{"compound": "Na3HF2", "space_group": "P-3m1", "method": "HSE", "calculated direct band gap [eV]": 6.455}
{"compound": "Sb4Si3", "space_group": "Fd-3m, no. 227", "method": "PET-MAD-S 1.6 (machine-learned potential)", "polycrystalline P-wave velocity [km/s]": 3.831, "speed of sound (shear waves, polycrystal) [km/s]": 1.600, "θ_D from the mean sound velocity [K]": 182.1}
{"compound": "GeIrNb", "space_group": "P-6m2, no. 187", "method": "rSCAN", "volume [Å³/atom]": 15.4, "expt.": "GeIrNb (Pnma): volume 15.52 Å³/atom (diffraction)"}
{"compound": "MnAl4", "space_group": "Im-3m", "method": "r²SCAN", "volume [Å³/atom]": 17.9}
{"compound": "MoSeTe3W", "space_group": "Cm, no. 8", "method": "PBEsol+DMFT", "largest paramagnetic-state d-shell local moment at long times [μB]": 0.000, "maximum instantaneous local moment of a d shell [μB]": 1.787}
{"compound": "B2LaNRh2", "space_group": "I4/mmm, no. 139", "method": "GGA-PBEsol", "volume [Å³/atom]": 12.3}
{"compound": "In2Ga3Sb5", "space_group": "R3m", "method": "OFR2", "remark": "doubtful: it includes the strain energy of another functional's geometry", "E_form [eV/atom]": -0.16}
{"compound": "AuCuGe2La2", "space_group": "P3m1, no. 156", "method": "GGA-PBEsol", "volume [Å³/atom]": 22.1}
{"compound": "Ta3VC2", "space_group": "Pm", "method": "LDA", "density of states N(E) averaged over approximately E_F ± 0.2 eV [states/eV per atom]": 0.346}
{"compound": "wurtzite CdSe", "space_group": "P63mc", "method": "r²SCAN", "volume [Å³/atom]": 29.0, "expt.": "volume 28.05 Å³/atom (diffraction)"}
{"compound": "1T-PtS2", "system": "+0.75% shear strain between [1-100] and [0001]", "method": "HSE06+D3", "⟨d_NN⟩ [angstrom]": 2.370, "shortest bond length from S to its first coordination sphere [angstrom]": 2.370, "maximum first-shell bond length around sulfur [angstrom]": 2.371}
{"compound": "MnRhPtGa", "space_group": "F-43m", "method": "r²SCAN", "density of states N(E) averaged over approximately E_F ± 0.2 eV [states/eV per atom]": 0.285, "mean carrier speed at the Fermi energy [10⁵ m/s]": 6.866, "spin polarisation in the vicinity of the Fermi level [%]": 38.92, "largest on-site spin moment [μB]": 4.035}
{"compound": "Pt7Te", "space_group": "Fm-3m, no. 225", "method": "GGA-PBEsol", "remark": "without LO-TO splitting", "maximum zone-center phonon frequency (no LO-TO splitting) [1/cm]": 178}
{"compound": "Se4Sn3Te2", "space_group": "P-3m1, no. 164", "system": "+1.6% uniaxial strain along [11-20]", "method": "r2SCAN+D3(BJ)", "minimum optical phonon frequency ω_min at the Γ point (imaginary modes negative) [1/cm]": 17.14}
{"compound": "GePb4Sn3", "space_group": "P-43m, no. 215", "method": "BLYP", "density of states N(E) averaged over approximately E_F ± 0.2 eV [states/eV per atom]": 0.188, "polycrystalline shear modulus in the Voigt-Reuss-Hill approximation [GPa]": 11.19, "VRH-averaged elastic modulus E [GPa]": 29.32, "elastic constant C11 [GPa]": 35.72, "elastic constant C12 [GPa]": 20.64, "elastic constant C44 [GPa]": 14.58}
{"compound": "GeO4Zr", "space_group": "I41/amd, no. 141", "method": "HSE", "calculated E_g [eV]": 6.34}
{"compound": "Ag2SiTe3", "space_group": "Cm, no. 8", "method": "r2SCAN+rVV10", "volume [Å³/atom]": 29.9}
{"compound": "KLiNb2O6", "space_group": "R3m", "method": "r2SCAN+D3(BJ)-ATM", "remark": "without LO-TO splitting", "maximum zone-center phonon frequency (no LO-TO splitting) [1/cm]": 934}
{"compound": "In2TaAsO8", "space_group": "Cmmm", "method": "GGA-PBEsol", "remark": "doubtful", "average electron effective mass [m_e]": 0.38}
{"compound": "InN2Sc", "space_group": "C2/m, no. 12", "system": "+2.4% uniaxial strain along [001]", "method": "r²SCAN", "volume [Å³/atom]": 12.3}
{"compound": "Cs3F2H", "space_group": "P-3m1, no. 164", "method": "LDA", "polycrystalline shear modulus in the Voigt-Reuss-Hill approximation [GPa]": 10.50, "VRH-averaged elastic modulus E [GPa]": 27.46, "elastic constant C11 [GPa]": 36.90, "elastic constant C12 [GPa]": 14.56, "elastic constant C13 [GPa]": 19.54}
{"compound": "Al3Ga2Sb5", "space_group": "I-4m2, no. 119", "method": "vdW-DF3-opt1", "E_form [eV/atom]": -0.16}
{"compound": "CoAuSn2", "space_group": "P-3m1", "method": "AM05", "calculated E_g [eV]": 0.00}
{"compound": "MgAl2O4", "space_group": "Cmcm", "method": "HSE", "unit-cell edge length a [angstrom]": 2.772, "b lattice parameter [angstrom]": 9.158, "unit-cell parameter c [angstrom]": 9.359, "calculated density [g/cm³]": 3.977, "⟨d_NN⟩ [angstrom]": 1.897, "average distance from Al to its 6 nearest neighbors [angstrom]": 1.916, "expt.": "a = 2.79, b = 9.213, c = 9.397 Å (single crystal, single-crystal X-ray diffraction, on the paper's own axes); MgAl2O4 (spinel, Fd-3m): density 3.58 g/cm³"}
{"compound": "CoNiSi2Zr", "space_group": "I-4m2, no. 119", "system": "+2% uniaxial strain along [001], other dimensions held", "method": "GGA-PBEsol", "remark": "without LO-TO splitting", "maximum zone-center phonon frequency (no LO-TO splitting) [1/cm]": 446}
{"compound": "AsCd2P3Si2", "space_group": "C2, no. 5", "method": "r²SCAN", "average electron effective mass [m_e]": 0.34}
{"compound": "CGaNb2 MAX phase", "system": "+2.4% biaxial strain in the (11-20) plane", "method": "PET-MAD-S 1.6 (machine-learned potential)", "remark": "without LO-TO splitting", "maximum zone-center phonon frequency (no LO-TO splitting) [1/cm]": 605}
{"compound": "damiaoite (In2Pt)", "system": "+2.4% biaxial strain in the (111) plane, other dimensions held", "method": "PET-OMAD-S (machine-learned potential)", "remark": "without LO-TO splitting", "maximum zone-center phonon frequency (no LO-TO splitting) [1/cm]": 125}
{"compound": "RbAgSi2", "space_group": "P4/mmm", "method": "GGA-PBEsol", "volume [Å³/atom]": 44.9}
{"compound": "GeNaP", "space_group": "R3m, no. 160", "method": "HSEsol", "calculated E_g [eV]": 1.08}
{"compound": "NiSi2", "space_group": "Fm-3m", "method": "optPBE-vdW", "remark": "without LO-TO splitting", "maximum zone-center phonon frequency (no LO-TO splitting) [1/cm]": 300}
{"compound": "Mg2Te5Zn3", "space_group": "R3m, no. 160", "method": "revM06", "calculated E_g [eV]": 3.88}